## D023 Al3Zr (space group I4/mmm, tetragonal), at 8 GPa
TPSS results
D(E) averaged from about 0.2 eV below to about 0.2 eV above EF: 0.256 states/eV per atom

## Ti3HfSi4 (space group Pm, monoclinic)
DFT-r2SCAN results
D(E) averaged from about 0.2 eV below to about 0.2 eV above EF: 0.264 states/eV per atom

## MoHfN2 (space group P-6m2, hexagonal), -1.5% biaxial strain in the (0001) plane
DFT-PBE results
D(E) averaged from about 0.2 eV below to about 0.2 eV above EF: 0.386 states/eV per atom
average band velocity magnitude at EF: 4.473 10⁵ m/s
E_strain: 9.914 meV per atom
average in-plane stress (tensile positive): -8.814 GPa

## MoTaSe4 (space group P-6m2, hexagonal), +3% uniaxial strain along [11-20]
PBE+D3(BJ) results
D(E) averaged from about 0.2 eV below to about 0.2 eV above EF: 0.435 states/eV per atom

## VTaN2 (space group P4/mmm, tetragonal)
DFT-r2SCAN results
D(E) averaged from about 0.2 eV below to about 0.2 eV above EF: 0.502 states/eV per atom
average band velocity magnitude at EF: 4.389 10⁵ m/s
spin polarization ratio near the Fermi energy: 40.18 %
maximum spin magnetic moment on a single atom: 1.958 μB

## PtLi2 (space group P6/mmm, hexagonal)
WC results
D(E) averaged from about 0.2 eV below to about 0.2 eV above EF: 0.234 states/eV per atom
average band velocity magnitude at EF: 8.045 10⁵ m/s

## Th3Si2 (space group P4/mbm, tetragonal), +2% biaxial strain in the (100) plane
DFT-PBEsol results
D(E) averaged from about 0.2 eV below to about 0.2 eV above EF: 0.865 states/eV per atom
E_strain: 11.15 meV per atom
average in-plane stress (tensile positive): 3.415 GPa

## Co3Ru3TiTa (space group P4mm, tetragonal), -2% biaxial strain in the (001) plane
DFT-r2SCAN results
D(E) averaged from about 0.2 eV below to about 0.2 eV above EF: 1.064 states/eV per atom
E_strain: 11.17 meV per atom
average in-plane stress (tensile positive): -6.938 GPa

## In2Sc4SbAs (space group P4/mmm, tetragonal)
DFT-PBE results
D(E) averaged from about 0.2 eV below to about 0.2 eV above EF: 0.870 states/eV per atom

## awaruite (FeNi3), +2.4% biaxial strain in the (001) plane
AM05 results
D(E) averaged from about 0.2 eV below to about 0.2 eV above EF: 0.743 states/eV per atom
average band velocity magnitude at EF: 3.218 10⁵ m/s
spin polarization ratio near the Fermi energy: -59.37 %
maximum spin magnetic moment on a single atom: 2.783 μB
measured: unstrained FeNi3 (Pm-3m): ordered moment = 2.97 μB (for Fe, neutron diffraction)

## B2 RuTa (space group Pm-3m)
DFT-r2SCAN results
D(E) averaged from about 0.2 eV below to about 0.2 eV above EF: 1.479 states/eV per atom
average band velocity magnitude at EF: 3.466 10⁵ m/s

## CoRu4 (space group P-3m1, trigonal)
DFT-PBE results
D(E) averaged from about 0.2 eV below to about 0.2 eV above EF: 0.932 states/eV per atom
spin polarization ratio near the Fermi energy: -11.06 %
maximum spin magnetic moment on a single atom: 1.507 μB

## CoCrBe2 (space group Fm-3m, cubic)
DFT (LDA) results
D(E) averaged from about 0.2 eV below to about 0.2 eV above EF: 0.982 states/eV per atom
average band velocity magnitude at EF: 3.138 10⁵ m/s
spin polarization ratio near the Fermi energy: 45.30 %
maximum spin magnetic moment on a single atom: 1.729 μB

## NiPtGe2 (space group Pmn2_1, orthorhombic), -1% uniaxial strain along [010]
DFT-PBEsol results
D(E) averaged from about 0.2 eV below to about 0.2 eV above EF: 0.326 states/eV per atom
E_strain: 0.642 meV per atom
axial stress under uniaxial loading (tensile positive): -1.247 GPa

## AuAl2 (space group Fm-3m, cubic), on the lattice of Al2Cu
DFT-PBE results
D(E) averaged from about 0.2 eV below to about 0.2 eV above EF: 0.284 states/eV per atom
average band velocity magnitude at EF: 10.97 10⁵ m/s
G_Hill: 44.38 GPa
Young's modulus (Voigt–Reuss–Hill average): 123.5 GPa
second-order elastic constant C11: 232.3 GPa
second-order elastic constant C12: 168.3 GPa

## TaCr (space group Cmmm, orthorhombic), on the lattice of GaTa
DFT-PBEsol results
D(E) averaged from about 0.2 eV below to about 0.2 eV above EF: 1.099 states/eV per atom
average band velocity magnitude at EF: 4.096 10⁵ m/s
maximum spin magnetic moment on a single atom: 0.000 μB

## Pt2Mo-type Ni2V, -0.75% biaxial strain in the (010) plane
DFT-PBEsol results
D(E) averaged from about 0.2 eV below to about 0.2 eV above EF: 0.841 states/eV per atom
average band velocity magnitude at EF: 3.594 10⁵ m/s
E_strain: 0.903 meV per atom
average in-plane stress (tensile positive): -1.709 GPa

## Zr3C2 (space group P63/mmc)
DFT-PBE results
D(E) averaged from about 0.2 eV below to about 0.2 eV above EF: 0.221 states/eV per atom

## TaNbN2 (space group P-6m2), +1.5% biaxial strain in the (0001) plane
DFT-r2SCAN results
D(E) averaged from about 0.2 eV below to about 0.2 eV above EF: 0.179 states/eV per atom
average band velocity magnitude at EF: 4.836 10⁵ m/s

## NbWSrCsO6 (space group F-43m, cubic)
DFT-PBE results
D(E) averaged from about 0.2 eV below to about 0.2 eV above EF: 0.252 states/eV per atom

## Ge3Si2C (space group P3m1, trigonal), -1.5% biaxial strain in the (0001) plane, other dimensions held
AM05 results
D(E) averaged from about 0.2 eV below to about 0.2 eV above EF: 0.112 states/eV per atom
E_strain: 5.763 meV per atom
average in-plane stress (tensile positive): -3.287 GPa

## Ta2Nb2WC5 (space group R-3m)
LAK results
D(E) averaged from about 0.2 eV below to about 0.2 eV above EF: 0.346 states/eV per atom

## Sn4NbSc (space group F222, orthorhombic)
DFT-r2SCAN results
D(E) averaged from about 0.2 eV below to about 0.2 eV above EF: 0.368 states/eV per atom

## beta-tin Si (space group I4_1/amd, tetragonal), +2% biaxial strain in the (001) plane
LAK results
D(E) averaged from about 0.2 eV below to about 0.2 eV above EF: 0.332 states/eV per atom
average band velocity magnitude at EF: 13.13 10⁵ m/s
E_strain: 9.404 meV per atom
average in-plane stress (tensile positive): 4.656 GPa

## GaAl (space group Pm-3m)
DFT-PBE results
D(E) averaged from about 0.2 eV below to about 0.2 eV above EF: 0.404 states/eV per atom
average band velocity magnitude at EF: 16.02 10⁵ m/s

## MoCsO3 (space group Pm-3m, cubic), on the lattice of CsMoF3
DFT-PBE results
D(E) averaged from about 0.2 eV below to about 0.2 eV above EF: 0.314 states/eV per atom
maximum spin magnetic moment on a single atom: 0.000 μB

## Ni2LaBO6 (space group R32, rhombohedral)
DFT-PBE results
D(E) averaged from about 0.2 eV below to about 0.2 eV above EF: 0.596 states/eV per atom
spin polarization ratio near the Fermi energy: -49.51 %
maximum spin magnetic moment on a single atom: 0.735 μB

## Pt6FeMn (space group P4/mmm, tetragonal), +1% biaxial strain in the (001) plane
DFT-PBE results
D(E) averaged from about 0.2 eV below to about 0.2 eV above EF: 0.838 states/eV per atom
spin polarization ratio near the Fermi energy: 2.57 %
maximum spin magnetic moment on a single atom: 3.834 μB
E_strain: 2.490 meV per atom
average in-plane stress (tensile positive): 2.632 GPa

## TiMo7 (space group P2/m)
DFT-PBE results
D(E) averaged from about 0.2 eV below to about 0.2 eV above EF: 0.554 states/eV per atom

## Co2RhRu (space group Cm, monoclinic), -1% biaxial strain in the (010) plane
DFT-PBEsol results
D(E) averaged from about 0.2 eV below to about 0.2 eV above EF: 1.284 states/eV per atom
average band velocity magnitude at EF: 2.732 10⁵ m/s
spin polarization ratio near the Fermi energy: 2.17 %
maximum spin magnetic moment on a single atom: 1.377 μB

## TiIr (space group Pm-3m, cubic)
LDA (VWN) results
D(E) averaged from about 0.2 eV below to about 0.2 eV above EF: 1.728 states/eV per atom

## HFeS2 (space group Cmcm, orthorhombic)
SCAN results
remark: doubtful
D(E) averaged from about 0.2 eV below to about 0.2 eV above EF: 0.669 states/eV per atom